| formula | space group | functional | remark | bulk modulus [GPa] | lab value |
|---|---|---|---|---|---|
| BiSb3Se2Te4 | Pm, monoclinic | PET-OMat-S+D3(BJ) (machine-learned potential) | - | 25 | - |
| Na2SbPN4 | I-4 | PET-MAD-S 1.6 (machine-learned potential) | - | 90 | - |
| 3R-molybdenum(IV) selenide | R3m, rhombohedral | PET-MAD-S 1.6+D3(BJ) (machine-learned potential) | - | 42 | MoSe2 (2H, P63/mmc): bulk modulus = 45.7 GPa (high-pressure X-ray diffraction) |
| Fe2NiPt | P4/mmm, tetragonal | PET-OMat-S (machine-learned potential) | - | 173 | - |
| Pb2AlTaO6 | Fm-3m | r²SCAN | - | 192 | - |
| Ti4FeCo5Ga2 | Amm2 | SevenNet-0 (machine-learned potential) | - | 171 | - |
| ordered Ba0.5Ca0.5SnO3 | Fm-3m, cubic | rigid-ion Morse (force field) | - | 156 | - |
| ScAlN2 | P4/mmm | RPBE | - | 202 | - |
| Nb3NiZn | I4mm | GGA-PBE | - | 160 | - |
| pyrochlore Lu2Zr2O7 | Fd-3m | r2SCAN+rVV10 | - | 186 | - |
| Al3CoNiPt | C2/m, monoclinic | MACE-MPA-0 (machine-learned potential) | - | 182 | - |
| In4Al2B2Sb3As5 | Amm2 | MACE-MPA-0 (machine-learned potential) | - | 55 | - |
| AgAsClIn | P3m1, trigonal | MACE-MPA-0 (machine-learned potential) | - | 37 | - |
| TiAlC2 | R-3m | PET-OMAD-S (machine-learned potential) | - | 255 | - |
| CuPt | P4/mmm, tetragonal | revPBE | - | 178 | - |
| Cd2Hg3Te6Zn | Cm, monoclinic | Stillinger-Weber (force field) | - | 44 | - |
| Ga2Al4SbPAs4 | C222 | GFN1-xTB (tight binding) | - | 65 | - |
| ordered In0.75Ga0.25As0.5P0.5 | Amm2, orthorhombic | GGA-PBEsol | - | 63 | - |
| AlSi3Ti4 | Pm, monoclinic | SevenNet-0 (machine-learned potential) | - | 130 | - |
| C3GeSi4 | P-43m, cubic | GGA-PBEsol | - | 162 | - |
| ordered Sc0.5In0.5N | P3m1, trigonal | GGA-PBE | - | 130 | - |
| CaMgGe4O10 | P1 | MACE-MPA-0 (machine-learned potential) | - | 130 | - |
| Al5Cu3Ni2 | P4/mmm, tetragonal | SevenNet-0 (machine-learned potential) | doubtful: it relaxed to a cell whose proportions differ from the given one's by over 8% | 117 | - |
| ordered Al0.75Ga0.25P | Pm, monoclinic | r²SCAN | - | 90 | - |